DFT results

chalcopyrite copper indium selenide by hybrid DFT (HSE06) -> volume per atom 24.9 Å3/atom; vs measured: volume = 24.26 Å³/atom (diffraction)
Mn1 Ru1 Ta2 (No. 225) by DFT (r2SCAN) -> volume per atom 14.9 Å3/atom
MoMn4 (I4/m) by DFT (r2SCAN) (remark: doubtful) -> volume per atom 14.8 Å3/atom
Ga3PAsSb (C222) by PET-OMat-S (machine-learned potential) -> volume per atom 24.7 Å3/atom
WMo5N3 (P3m1) by r2SCAN+SOC -> volume per atom 12.0 Å3/atom
cubic CsHgCl3 by DFT (r2SCAN) -> volume per atom 30.2 Å3/atom; vs measured: volume = 32.20 Å³/atom (diffraction)
AlB2-type vanadium diboride (No. 191) by vdW-DF-cx -> volume per atom 7.7 Å3/atom; vs measured: volume = 7.82 Å³/atom (diffraction)
Ge1 Se1 Sn1 Te1 (No. 99), pressurized to 1.5 GPa by DFT (PBEsol) -> volume per atom 26.3 Å3/atom
Mg1 Pb1 S4 Sn1 Zn1 (No. 10), [010] axis strained uniaxially by +2.4% by DFT (r2SCAN) -> volume per atom 21.3 Å3/atom
Al2 Cu1 Ga1 La1 (No. 107), +1.5% (001) biaxial strain by DFT (r2SCAN) -> volume per atom 19.6 Å3/atom
Ca2 Sr1 Zn1 (No. 123) by PET-OMat-S (machine-learned potential) -> volume per atom 36.0 Å3/atom
Ni1 Pd1 Sn4 (No. 123), pressurized to 4 GPa by DFT (LDA) -> volume per atom 19.9 Å3/atom
Cu3 Rh1 (No. 71) by SevenNet-0 (machine-learned potential) -> volume per atom 12.6 Å3/atom
1T-niobium(IV) telluride by r2SCAN+D3(BJ) -> volume per atom 26.9 Å3/atom; vs measured: NbTe2 (C2/m): volume = 26.20 Å³/atom (diffraction)
9R perovskite barium metasilicate by PET-OMat-S (machine-learned potential) -> volume per atom 12.3 Å3/atom
gamma-titanium monoaluminide (No. 123) by EAM (force field) -> volume per atom 16.7 Å3/atom
Au5 Nb1 (No. 10) by r2SCAN+D3(BJ)-ATM -> volume per atom 17.5 Å3/atom
Ga1 La1 Pd1 (No. 187) by hybrid DFT (HSE06) -> volume per atom 23.1 Å3/atom
C1 Hf3 O2 (No. 71), -1% (001) biaxial strain by DFT (PBEsol) -> volume per atom 11.7 Å3/atom
Cu2 S2 Si1 Te1 (No. 44), pressurized to 8 GPa by PET-OMat-S+D3(BJ) (machine-learned potential) -> volume per atom 18.0 Å3/atom
InTe (Fm-3m), +1.2% biaxial strain in the (111) plane by DFT (PBEsol) -> volume per atom 29.5 Å3/atom; vs measured: unstrained InTe (Fm-3m): volume = 29.22 Å³/atom (diffraction)
A15 V3Au (Pm-3n) by DFT (r2SCAN) -> volume per atom 14.2 Å3/atom; vs measured: V3Au (Pm-3m): volume = 15.57 Å³/atom (diffraction)
Hf2TaMoS4Se4 (C2/m) by r2SCAN+rVV10 (remark: not the ground state) -> volume per atom 22.5 Å3/atom
Au2 Pd1 Sn4 (No. 166) by HISS+SOC -> volume per atom 22.5 Å3/atom
Cd1 Se1 Te4 Zn4 (No. 160), -2.4% (10-10) biaxial strain by hybrid DFT (HSE06) -> volume per atom 28.2 Å3/atom
lead monosulfide (No. 11), pressurized to 1.5 GPa by optB86b-vdW -> volume per atom 27.8 Å3/atom; vs measured: PbS (Fm-3m) at ambient pressure: volume = 25.91 Å³/atom (150 K, diffraction)
Nb2 W1 Zn1 (No. 123) by PET-OMat-S (machine-learned potential) -> volume per atom 16.8 Å3/atom
CsKTl2Pb2 (P4mm) by AM05 -> volume per atom 39.6 Å3/atom
Al1 Cd2 Na1 S4 (No. 121) by hybrid DFT (HSE06) -> volume per atom 24.2 Å3/atom
TaV3N4 (Cmm2) by SevenNet-l3i5 (machine-learned potential) -> volume per atom 9.3 Å3/atom
Ba1 H1 Mg1 Sb1 (No. 156) by PET-MAD-S 1.6 (machine-learned potential) -> volume per atom 25.8 Å3/atom
2H delafossite copper aluminum dioxide by DFT (PBEsol) -> volume per atom 9.9 Å3/atom; vs measured: volume = 9.99 Å³/atom (diffraction)